Q: What does GGA-PBEsol give for orthorhombic ZrTiO4 (zirconium titanate) (Cmmm) (remark: doubtful: it includes the strain energy of another functional's geometry)?
A: The enthalpy of formation is -3.35 eV/atom.
Experiment gives ZrTiO4 (orthorhombic alpha-PbO2 type, disordered, Pbcn) a formation enthalpy of -2015 kJ/mol (powder, 298 K, oxide-melt solution calorimetry with tabulated oxide enthalpies).

Task: estimate the PET-OMat-S (machine-learned potential) result for rocksalt scandium monoselenide.
Answer: modulus of rigidity (Hill average) 29.86 GPa, modulus of elasticity (Hill average) 79.83 GPa, C11 180.5 GPa, C12 31.89 GPa, C44 14.46 GPa and VRH Poisson's ratio 0.337

Task: estimate the SCAN result for orthorhombic MoWSn2Se8 (Imm2) ([001] axis strained by +2.4%, remaining dimensions unchanged).
Answer: density of states within about 0.4 eV of the Fermi energy 0.189 states/eV per atom

Task: estimate the GGA-PBE result for orthorhombic In2Sc2YN5 (Imm2) (+1.6% equibiaxial strain in (001), other strain components zero).
Answer: calculated energy band gap 1.31 eV

Q: What does r²SCAN give for Ga4C (R-3m) (-0.5% biaxial strain in the (0001) plane)?
A: The out-of-plane strain ε⊥ for the (0001) orientation is 0.244 %.

Task: estimate the HSE06 result for trigonal GaInScN3 (P-3m1) (in the ScInAlN3 lattice).
Answer: calculated energy band gap 2.09 eV

Task: estimate the LDA result for trigonal Mo3WS3Se5 (P3m1) (+3% (0001) biaxial strain).
Answer: calculated energy band gap 0.30 eV

Q: What does HSE06+D3(BJ)-ATM+SOC give for zincblende indium antimonide?
A: The calculated Eg^dir is 0.154 eV.
Experiment gives InSb (F-43m) a band gap of 0.17 eV (ZnS type, 298 K).

Task: estimate the RPBE result for trigonal MoTiN2 (P-3m1).
Answer: calculated energy band gap 0.00 eV

Q: What does optB88-vdW give for Si5C3Ge2 (P3m1)?
A: The density of states within about 0.2 eV of the Fermi energy is 0.217 states/eV per atom.

Q: What does GGA-PBEsol give for Mg2GaVP4 (I-4)?
A: The bulk modulus B is 68 GPa.

Task: estimate the MACE-MPA-0 (machine-learned potential) result for tetragonal In2Pt8Te (P4/mmm) (-4.5% equibiaxial strain in (001), other strain components zero).
Answer: energy relative to the unstrained structure 94.14 meV/atom and half-trace of the in-plane stress tensor (compression negative) -22.25 GPa

Q: What does r2SCAN+rVV10 give for Ga2TeSe (P-3m1)?
A: The minimum optical phonon frequency ω_min at the Γ point (imaginary modes negative) is 30.78 1/cm.

Task: estimate the GGA-PBEsol result for NiAuIn2 (P2/m) (-1.5% biaxial strain in the (100) plane) (remark: doubtful).
Answer: energy relative to the unstrained structure 2.882 meV/atom

Task: estimate the GGA-PBE result for C49 titanium disilicide (+1.5% (001) biaxial strain).
Answer: calculated energy band gap 0.00 eV
When unstrained TiSi2 (C49, Cmcm) is measured, the band gap is 0 eV (metallic, no gap).

Task: estimate the PW91 result for hexagonal SrHCl (strontium hydride chloride) (P63/mmc) (remark: doubtful).
Answer: directionally averaged hole effective mass (harmonic mean) 0.784 m_0